Simulation summary

SCAN run on K2Sb2TeSe3 (P1), on the lattice of Rb2Sb2TeSe3 finished: me* = 0.51 m0
r2SCAN meta-GGA run on D019 SnV3 finished: unit-cell parameter a = 5.619 Å, length of lattice vector c = 4.506 Å, volumetric mass density = 7.320 g/cm³, mean nearest-neighbor separation = 2.599 Å, minimum distance from Sn to its nearest neighbors = 2.814 Å, distance from tin to the furthest atom in its first coordination sphere = 2.874 Å; vs lab value: a = 5.694, c = 4.555 Å (diffraction)
DFT (PBEsol) run on NiPdRb2H6 (P-3m1) finished: atomic volume = 14.8 Å³/atom
HISS run on GaHgLa (P6_3/mmc) finished: calculated Eg = 0.00 eV
HSE06 hybrid DFT run on CuAgRb2Te2 (P-6m2) finished: calculated smallest direct gap = 1.259 eV, directionally averaged hole effective mass (harmonic mean) = 0.227 m0
r2SCAN meta-GGA run on wolframite WNiO4, at 8 GPa finished: distance from nickel to the furthest atom in its first coordination sphere = 2.024 Å, change in cell volume = -4.056 %
PET-MAD-S 1.6 (machine-learned potential) run on In3B2As4Sb (Cm) finished: atomic volume = 22.6 Å³/atom
SCAN run on CdSnZn2O4 (P2/m) (remark: doubtful: it includes the strain energy of another functional's geometry) finished: formation energy = -1.18 eV atom⁻¹
DFT-LDA run on Ni3Sb (I4/mmm) finished: N(E) within ~0.2 eV of EF = 0.744 states/eV per atom, avg. Fermi velocity vF = 3.958 10⁵ m/s
DFT (PBEsol) run on Ni2Nb (Immm) finished: atomic volume = 12.6 Å³/atom
r2SCAN meta-GGA run on Fe2Pr2O3Se2 (I4/mmm) finished: N(E) within ~0.2 eV of EF = 0.290 states/eV per atom, spin polarization P close to the Fermi level = -62.62 %, largest atomic spin magnetic moment = 3.291 μB
PBEsol+D3(BJ) run on Zn2CdCuO4 (P3m1) finished: calculated Eg = 0.00 eV
r2SCAN meta-GGA run on TaAlPb2O6 (P4/mmm) finished: volumetric mass density = 9.738 g/cm³, mean nearest-neighbor separation = 2.087 Å, unit-cell parameter a = 3.954 Å, length of lattice vector c = 7.836 Å, avg. NN distance at the Al site (6 neighbors) = 1.961 Å
PET-OMAD-S (machine-learned potential) run on AgY2Mg (Ima2) (remark: doubtful: it relaxed to a cell whose proportions differ from the given one's by over 8%) finished: transverse acoustic velocity vT in polycrystalline form = 1.962 km s⁻¹, Debye temperature from elastic wave velocities = 225.0 K
r2SCAN meta-GGA run on Co3SrO4 (Cmmm) finished: formation energy = -1.43 eV atom⁻¹
HSE06 hybrid DFT run on CaSiS3 (Pm-3m) finished: νH = 0.263, longitudinal wave velocity of the polycrystalline aggregate = 7.080 km s⁻¹, transverse acoustic velocity vT in polycrystalline form = 4.016 km s⁻¹, Debye temperature from elastic wave velocities = 496.7 K